Simulation summary

O3-sodium chromite, P = 5 GPa
functional: DFT (PBE)
net magnetization: 0.8 μB per atom

Y3In2Al3N8 [Cm], -2.4% biaxial strain in the (001) plane
functional: DFT (PBEsol)
maximum distance from N to its first-shell neighbors: 2.473 Å
ε_⊥ (normal to the (001) plane): 2.102 %

bcc indium
functional: revPBE
remark: doubtful: it includes the strain energy of another functional's geometry
E − E(R-3m): -2.53 meV per atom

GeBi2Te4 [R-3m]
functional: DFT (PBE)
remark: doubtful
DOS within ~0.2 eV of E_F: 0.277 states/eV per atom

zinc-blende silicon carbide, (001) plane strained biaxially by +0.5%
functional: EDIP (force field)
remark: without LO-TO splitting
top zone-centre optical mode: 1099 cm-1
measured: unstrained SiC (3C (zinc blende), F-43m): highest zone-centre phonon = 797.5 cm⁻¹ (292 K, FTIR reflectance)

B2PN, ultrathin sheet, biaxially strained in plane by -1.5%
functional: HSE03
calculated electronic band gap: 2.4 eV

Li3Pb [#225]
functional: DFT (PBEsol)
cell volume per atom: 18 Å³ per atom
measured: volume = 18.69 Å³/atom (diffraction)

Fe5Ni2Pt [#6], P = 6 GPa
functional: MACE-MPA-0 (machine-learned potential)
cell volume per atom: 12 Å³ per atom